Simulation summary

monoclinic Hg5I2O8Sr4 in C2/m; r²SCAN; mean atomic volume 21.9 Å3/atom
orthorhombic AsMnRu in Pnma; r²SCAN; mean atomic volume 15.0 Å3/atom [measured: AsMnRu (P-62m): volume = 14.76 Å³/atom (diffraction)]
tetragonal CoH7Li2 in P4_2nm; r²SCAN; mean atomic volume 6.8 Å3/atom
orthorhombic CsCu4KS4 in Cmmm; r²SCAN; mean atomic volume 20.5 Å3/atom
rhombohedral C2LuO6Tl in R-3; PBE0; mean atomic volume 14.9 Å3/atom
monoclinic lithium beryllium phosphate (LiBePO4) in Pc; r²SCAN0; mean atomic volume 9.6 Å3/atom
orthorhombic As3Be4Na in Cmcm; GGA-PBE; mean atomic volume 15.6 Å3/atom
orthorhombic CaO3Tc in Pnma; r²SCAN; mean atomic volume 11.6 Å3/atom [measured: volume = 11.53 Å³/atom (4 K, diffraction)]